DFT results

With HSE, we obtain for monoclinic gallium aluminum nitride GaAlN2 (#8) a computed smallest valence-to-conduction band gap at the same k-point of 4.290 eV.

With EV93, we obtain for Ca5B3O9F (Cm) a computed smallest valence-to-conduction band gap at the same k-point of 5.093 eV.

With evGW@r²SCAN, we obtain for triclinic NBrCl (#2) (ε_biax = +2.4% in the (100) plane) a computed smallest valence-to-conduction band gap at the same k-point of 5.528 eV.

With TPSSh, we obtain for monoclinic GeCO2Cl (#12) a computed smallest valence-to-conduction band gap at the same k-point of 3.549 eV.

Calculations on cubic cadmium zinc selenide Cd3ZnSe4 (#215) with HSE yield a computed smallest valence-to-conduction band gap at the same k-point of 1.696 eV.

With HSE, we obtain for tetragonal magnesium silver gallium telluride Mg2AgGaTe4 (#121) ([001] axis strained uniaxially by +1.5%) a computed smallest valence-to-conduction band gap at the same k-point of 2.147 eV, an E_strained − E_unstrained of 0.602 meV atom⁻¹ and a uniaxial stress (+ tensile, − compressive) of 0.406 GPa.

With HSE12s, we obtain for tetragonal B3N2As (#119) (external pressure of 5 GPa) a computed smallest valence-to-conduction band gap at the same k-point of 1.927 eV.

With r²SCAN, we obtain for monoclinic Rb3Bi3Te2SSe3 (#8) a computed smallest valence-to-conduction band gap at the same k-point of 1.451 eV.

With r²SCAN, we obtain for trigonal calcium osmium oxide Ca2OsO6 (#147) (using the Sr2OsO6 cell parameters) a computed smallest valence-to-conduction band gap at the same k-point of 1.376 eV.

Calculations on Cu2ZnSiS2Te2 (C2) (-1.5% biaxial strain in the (001) plane) with HSE yield a computed smallest valence-to-conduction band gap at the same k-point of 1.792 eV, an E_strained − E_unstrained of 3.190 meV atom⁻¹ and a mean biaxial stress (tension positive) of -1.551 GPa.

Calculations on monoclinic scandium indium aluminum nitride Sc2InAlN4 (#6) (ε_biax = +1% in the (010) plane) with GW (G0W0 from HSE06) yield a computed smallest valence-to-conduction band gap at the same k-point of 3.216 eV.

Calculations on 10H-ZnS (#186) ((0001)-plane biaxial strain: -2.4%, cell clamped out of plane) with r²SCAN yield a computed smallest valence-to-conduction band gap at the same k-point of 2.871 eV. In the lab, unstrained ZnS (sphalerite, F-43m) shows a band gap of 3.6 eV.

Calculations on SrMg2Ti2O7 (Imm2) with MS1 yield a computed smallest valence-to-conduction band gap at the same k-point of 2.920 eV.

Calculations on tetragonal copper gallium sulfide CuGaS2 (#115) (using the CuGaSe2 cell parameters) with QSGW yield a computed smallest valence-to-conduction band gap at the same k-point of 1.722 eV. In the lab, unstrained CuGaS2 (chalcopyrite, I-42d) shows a band gap of 2.53 eV (298 K, direct).

Calculations on rhombohedral CdCN2 (#166) ([11-20] axis strained uniaxially by +1.5%) with mTASK yield a computed smallest valence-to-conduction band gap at the same k-point of 4.254 eV.

Calculations on MgZn2O3 (I4/mmm) (+0.75% biaxial strain in the (001) plane) with HSE yield a computed smallest valence-to-conduction band gap at the same k-point of 4.364 eV. As measured, MgZn2O3 (alloy, P63mc) has a band gap of 3.99 eV (film, optical transmission).